Computed values

DFT-r2SCAN run on lithium bromide [P63/mmc] finished: formation energy = -1.73 eV/atom; vs expt.: LiBr (NaCl type, Fm-3m): formation enthalpy = -83.9 kcal/mol (298 K)
DFT-PBE run on SnNaP [P63mc] finished: mass density = 3.65 g/cc, atomisation energy per atom = 2.90 eV/atom
DFT-r2SCAN run on CsCl-type RhSc finished: formation energy = -1.08 eV/atom; vs expt.: formation enthalpy = -189 kJ/mol
DFT-r2SCAN run on Ta4WGeC4 [P-6m2] finished: magnetic moment per atom = 0.00 μB/atom
DFT-PBE run on BaMgF4 [Cmc21] finished: calculated smallest valence-to-conduction band separation at the same k-point = 6.96 eV; vs expt.: optical gap = 9.5 eV (absorption onset from transmission and excitation spectra)
DFT-r2SCAN run on uranyl oxide [Pnma], nonmagnetic calculation finished: mass density = 8.50 g/cc, atomisation energy per atom = 6.71 eV/atom; vs expt.: UO3 (orthorhombic): density = 7.29 g/cm³ (printed as relative density)
r²SCAN+rVV10 run on rock-salt RbCl [Fm-3m] finished: mass density = 2.86 g/cc, energy relative to competing phases = -352 meV/atom, atomisation energy per atom = 3.35 eV/atom; vs expt.: density = 2.76 g/cm³ (NaCl type), cohesive energy = 151.6 kcal/mol
r²SCAN+rVV10 run on PtTe2Br6 [P-1] finished: mean atomic volume = 31.7 Å³/atom